DFT results

According to r2SCAN+D3(BJ), MgCd2HgS4 (I-42m) has an energy at which optical absorption first reaches 10 per micrometre of 2.977 eV, a reflectance R at λ = 589 nm of 19.78 %, an index of refraction n for 589 nm light of 2.575, a 589 nm extinction coefficient of 0.242, an index of refraction n for 193 nm light of 2.415 and a 193 nm extinction coefficient of 1.400.
At the HSE06 hybrid DFT level, Ge₃SeTe₂ (#139) shows an energy at which optical absorption first reaches 10 per micrometre of 0.779 eV, a reflectance R at λ = 589 nm of 76.24 %, an index of refraction n for 589 nm light of 4.456, a 589 nm extinction coefficient of 6.726, an index of refraction n for 193 nm light of 1.014 and a 193 nm extinction coefficient of 1.264.
At the rev-vdW-DF2 level, tetrachlorosilane (SiCl₄) (#217) (at a pressure of 0.5 GPa) shows an energy at which optical absorption first reaches 10 per micrometre of 5.997 eV, a reflectance R at λ = 589 nm of 7.465 %, an index of refraction n for 589 nm light of 1.752, a 589 nm extinction coefficient of 0.000, an index of refraction n for 193 nm light of 2.296 and a 193 nm extinction coefficient of 0.216.
According to HSE06 hybrid DFT, CsK₂TlCl₄ (#10) (+1.5% (010) biaxial strain, out-of-plane dimension fixed) has an energy at which optical absorption first reaches 10 per micrometre of 5.319 eV, a reflectance R at λ = 589 nm of 6.593 %, an index of refraction n for 589 nm light of 1.691, a 589 nm extinction coefficient of 0.000, an index of refraction n for 193 nm light of 1.965 and a 193 nm extinction coefficient of 0.875.
In experiments on Cu2ZnGeS4 (I-4) at ambient pressure, the refractive index is 2.65 (at 886 nm, variable-angle spectroscopic ellipsometry). According to Hartree-Fock, Cu2ZnGeS4 (Pmn21) (at 12 GPa) has an energy at which optical absorption first reaches 10 per micrometre of 9.894 eV, a reflectance R at λ = 589 nm of 10.81 %, an index of refraction n for 589 nm light of 1.980, a 589 nm extinction coefficient of 0.000, an index of refraction n for 193 nm light of 2.139 and a 193 nm extinction coefficient of 0.000.
At the HSE06 hybrid DFT level, PbGe3Te4 (R3m) (at 3 GPa) shows an energy at which optical absorption first reaches 10 per micrometre of 1.260 eV, a reflectance R at λ = 589 nm of 62.01 %, an index of refraction n for 589 nm light of 5.308, a 589 nm extinction coefficient of 4.013, an index of refraction n for 193 nm light of 1.505 and a 193 nm extinction coefficient of 2.143.
According to DFT (PBEsol), CuNbO3 (P21/c) (+2% biaxial strain in the (001) plane) has an energy at which optical absorption first reaches 10 per micrometre of 1.497 eV, a reflectance R at λ = 589 nm of 37.63 %, an index of refraction n for 589 nm light of 3.346, a 589 nm extinction coefficient of 1.603, an index of refraction n for 193 nm light of 1.826 and a 193 nm extinction coefficient of 1.442.
At the TASK level, Pb2AgCuS2F2 (P-4m2) shows an energy at which optical absorption first reaches 10 per micrometre of 2.457 eV, a reflectance R at λ = 589 nm of 23.12 %, an index of refraction n for 589 nm light of 2.852, a 589 nm extinction coefficient of 0.000, an index of refraction n for 193 nm light of 2.461 and a 193 nm extinction coefficient of 1.627.